First-principles data

* anti-Ruddlesden-Popper Ca4Sb2O (I4/mmm): rev-vdW-DF2 volume 25.2 Å³/atom; vs measured: volume 25.53 Å³/atom (diffraction)
* Ga4ZnCaO8 (F-43m): PBEsol (remark: doubtful) hole mass (harmonic mean over directions) 3.869 m_e